{"formula": "zinc blende aluminium antimonide", "case": "(110) facet, 11.0 Å slab", "xc": "PBE", "E_surf [J/m^2]": 0.55}
{"formula": "YGaPb", "sg": "#189", "case": "(10-10) facet, 6.6 Å slab", "xc": "SevenNet-0 (machine-learned potential)", "E_surf [J/m^2]": 0.75}
{"formula": "Ag5HgSn2", "sg": "#6", "case": "As_Sn (site 1 of 2), 1/8 substitution", "xc": "LDA", "remark": "doubtful: it includes the strain energy of another functional's geometry", "substitution energy [eV]": 0.44}
{"formula": "TaW", "sg": "#65", "case": "(010) facet, 11.6 Å slab", "xc": "PBE", "work function [eV]": 4.77}
{"formula": "WGeSi", "case": "film, in (010) orientation,, ~8 Å slab cut parallel to the {001} planes of the tetragonal parent structure", "xc": "PBE", "a [angstrom]": 4.648, "lattice constant b [angstrom]": 4.654, "nearest-neighbor distance averaged over all atoms [angstrom]": 2.594, "z_max − z_min of the atomic positions [angstrom]": 7.200}
{"formula": "TiSi", "sg": "Cmmm", "case": "(010) surface, 8.3 Å film", "xc": "PBE", "density of states within about 0.2 eV of the Fermi energy [states/eV per atom]": 0.830}
{"formula": "NbP", "sg": "I41md", "case": "(110) surface, 4.7 Å film", "xc": "MS2", "work function [eV]": 4.59}
{"formula": "zinc-blende InSb", "sg": "F-43m", "case": "(110) surface, 6.9 Å film", "xc": "PBEsol", "remark": "doubtful: the gap is so narrow that the bands may be crossed or inverted", "calculated minimum direct energy gap [eV]": 0.816, "measured": "bulk InSb (zincblende, F-43m): band gap = 0.17 eV (300 K)"}
{"formula": "c-elemental silicon", "case": "(001) facet, H-capped slab of thickness 16.3 Å", "xc": "WC", "calculated Eg [eV]": 0.81, "measured": "bulk Si (Fd-3m): band gap = 1.17 eV (indirect)"}
{"formula": "NiSi2", "sg": "Fm-3m", "case": "(111) surface, 15.7 Å film", "xc": "SevenNet-0 (machine-learned potential)", "E_surf [J/m^2]": 0.77}
{"formula": "CuScAsCl", "sg": "#160", "case": "two-dimensional crystal, number of layers: 1", "xc": "HSE06", "highest spin moment of any atom [μB]": 0.274}
{"formula": "Cd2Zn3S3Se2", "sg": "#160", "case": "(11-20) facet, 8.0 Å slab", "xc": "MACE-MPA-0+D3(BJ) (machine-learned potential)", "E_surf [J/m^2]": 0.51}
{"formula": "Ag2O3 (silver sesquioxide)", "sg": "#43", "case": "(010) facet, 6.4 Å slab", "xc": "PBE", "E_vac − E_CBM [eV]": 6.75}
{"formula": "BPS4", "sg": "I222", "case": "Ge substituting for P, under +2.4% of biaxial strain in the (001) plane, 16.7% Ge", "xc": "LDA", "remark": "doubtful", "net magnetic moment of the simulation cell (spin only) [μB]": 0.000, "highest spin moment of any atom [μB]": 0.000}
{"formula": "rutile titanium(IV) oxide", "sg": "#136", "xc": "PBEsol", "V/N [Å3/atom]": 10.4, "measured": "volume = 10.41 Å³/atom (diffraction)"}
{"formula": "Hf3ZrS8", "sg": "C2/m", "case": "sheet, 2 layers", "xc": "vdW-DF-cx", "ionization energy [eV]": 6.28}
{"formula": "BiInSe3", "sg": "#160", "case": "two-dimensional crystal, number of layers: 3", "xc": "LDA", "conduction-band effective mass [m_0]": 0.33}
{"formula": "Ba2Si (dibarium silicide)", "sg": "#225", "case": "(111) facet, 18.5 Å slab", "xc": "HSE06", "remark": "doubtful: the step to a band edge, which was taken from another method's bands, may not hold here", "calculated minimum direct energy gap [eV]": 0.603}
{"formula": "zinc blende copper monobromide", "case": "(110) facet, 3.9 Å slab", "xc": "PBEsol", "ionization energy [eV]": 4.66}
{"formula": "W2SSe3", "sg": "#156", "case": "V_S (q = 0), 24-site supercell", "xc": "rev-vdW-DF2", "calculated max. energy gap near EF [eV]": 0.439, "calculated E_LUMO − E_HOMO [eV]": 0.439}
{"formula": "HfSnSe4", "sg": "#164", "xc": "PBE+D3(BJ)", "a [angstrom]": 3.776, "c lattice constant [angstrom]": 12.15}
{"formula": "HfZrSnSe6", "sg": "#156", "case": "As_Se (site 6 of 6), 1/24 substitution", "xc": "PBE+D3(BJ)", "a [angstrom]": 3.762, "c lattice constant [angstrom]": 17.97, "avg. dopant–NN distance (3 neighbors) [angstrom]": 2.664, "lattice volume change on a per-atom basis [%]": -1.237}
{"formula": "MoTeSe", "sg": "#12", "case": "two-dimensional crystal, number of layers: 2", "xc": "rev-vdW-DF2", "hole effective mass (harmonic mean over directions) [m_0]": 2.718}
{"formula": "Ge4S3Se5", "sg": "C2", "case": "(100) surface, 5.1 Å film", "xc": "PBE", "E_surf [J/m^2]": 0.31}
{"formula": "ZrTiO4 (zirconium titanate)", "sg": "#12", "case": "(100) facet, 15.6 Å slab", "xc": "PBE", "calculated minimum direct energy gap [eV]": 2.612, "measured": "bulk ZrTiO4 (alloy, Pbcn): band gap = 3.65 eV (diffuse reflectance at room temperature)"}
{"formula": "double perovskite Cs2AgInF6", "sg": "Fm-3m", "xc": "PBEsol", "enthalpy of formation [eV per atom]": -2.38}
{"formula": "VPtSi", "sg": "#216", "case": "(110) facet, 6.2 Å slab", "xc": "RPBE", "remark": "doubtful", "calculated Eg [eV]": 0.00}
{"formula": "Sn3CGe2", "sg": "P3m1", "xc": "SCAN", "density of states within about 0.4 eV of the Fermi energy [states/eV per atom]": 0.137}
{"formula": "AlGa7P2As6", "sg": "#8", "xc": "GFN1-xTB (tight binding)", "GH [GPa]": 28.53, "isotropic Young's modulus in the Voigt–Reuss–Hill (VRH) scheme [GPa]": 73.67, "maximum phonon frequency at Γ (simulation cell) [cm-1]": 359.0, "ΔH_mix relative to Ga4PAs3 (Amm2) and Al4PAs3 (Amm2) [meV per atom]": -13.59}
{"formula": "Sc4SeTe2S3", "case": "two-dimensional crystal", "xc": "PBE", "remark": "doubtful", "ionization energy [eV]": 4.83}
{"formula": "TiGeO4", "sg": "Cmmm", "case": "(100) surface, 9.6 Å film", "xc": "B3LYP", "calculated Eg [eV]": 3.01}
{"formula": "calcite calcium carbonate", "sg": "#167", "case": "V_C (q = 0), 40-site supercell", "xc": "r2SCAN", "mean radial displacement of the defect's first coordination shell (positive outward) [angstrom]": -0.466, "greatest distance moved by any host atom [angstrom]": 1.142}